Computed values

MACE-MPA-0 (machine-learned potential) gives Ti4Mn2Ir4NiPtAl4 in I-42m a Voigt–Reuss–Hill shear modulus of 60.66 GPa, a Young's modulus (Voigt–Reuss–Hill average) of 163.4 GPa, a C11 of 277.8 GPa, a C12 of 140.4 GPa, a C13 of 169.5 GPa and a C33 of 167.9 GPa. PBEsol gives Zr2MoGe2 in P4/mbm (remark: doubtful) a C11 of 270.6 GPa and a C12 of 149.6 GPa. HSE06 predicts that Y2MnPt4As3 in P-4m2, No. 115 (fixed Y2MnNi4As3 cell) has a density of states N(E) averaged over approximately EF ± 0.2 eV of 0.352 states/eV per atom, a spin polarisation near the Fermi level of 7.67 % and a largest local magnetic moment (spin contribution) of 3.790 μB. AM05 gives PuRu in Pm-3m, No. 221 (under uniaxial strain of +2.4% in the [110] direction) (remark: doubtful) a volume per atom of 18.1 A^3/atom. In the lab, unstrained PuRu (Pm-3m) shows a volume of 19.03 Å³/atom (diffraction).